Computed values

With DFT (PBE), we obtain for In₂N₆Sc₃Y [Cm] a volume of 12.6 Å³/atom.

Calculations on AlGa₂In₃Sb₆ [P3m1] (P3m1-ordered, unlike-pair fraction 25%) with DFT (PBEsol) yield a density of 5.422 g/cm³, a mean distance to the nearest neighbour of 2.706 Å, a lattice constant a of 4.475 Å and a lattice constant c of 43.84 Å.

With PET-OMAD-S (machine-learned potential), we obtain for Au₂In₃Sb [R3m] an elastic constant C44 of 7.95 GPa.

Calculations on Co₃Pd₂ [C2/m] with MACE-MPA-0 (machine-learned potential) yield a lowest optical phonon at the zone centre (negative if imaginary) of 120.7 cm⁻¹.

With r2SCAN+D3(BJ), we obtain for ordered MoS₀.₅Se₁.₅ [P-3m1] ((0001) in-plane biaxial strain of -0.75%) a hole mass (harmonic mean over directions) of 1.096 m_e.

Calculations on Mg₂PbS₅Sn₂ [I4/mmm] ((001) in-plane biaxial strain of -1%) with DFT (PBE) yield a lattice constant a of 4.017 Å, a lattice constant c of 28.10 Å, a density of 4.786 g/cm³, a mean distance to the nearest neighbour of 2.642 Å, a shortest distance from Mg to its first shell of neighbours of 2.518 Å and a longest distance from Mg to its first shell of neighbours of 2.841 Å.

With MACE-MPA-0 (machine-learned potential), we obtain for lanthanum oxide [P6/mmm] a volume of 22.9 Å³/atom. When La2O3 (Ia-3) is measured, the volume is 18.62 Å³/atom (diffraction).

With rigid-ion Morse (force field), we obtain for O₆Si₂Ti [C2] a volume of 14.4 Å³/atom.

With rigid-ion Morse (force field), we obtain for Mg₂O₃Zn [P-3m1] ((0001) in-plane biaxial strain of -1.2%) a volume of 9.2 Å³/atom.

Calculations on C₂N₃V₂W₃ [Pm] ((001) biaxial strain, ε_∥ = +3%, ε_⊥ = 0) with DFT (PBEsol) yield a density of states within about 0.2 eV of the Fermi level of 0.226 states/eV per atom.

Calculations on AsBiSeTe₂ [R3m] with PBE+D3(BJ) yield a density of 7.233 g/cm³, a mean distance to the nearest neighbour of 2.922 Å, a lattice constant a of 4.125 Å, a lattice constant c of 28.89 Å and a mean distance from the As site to its 6 nearest neighbours of 2.854 Å.

Calculations on Mo₄TaTiW₂ [P4/mmm] with PET-OMAD-S (machine-learned potential) yield a volume of 15.6 Å³/atom.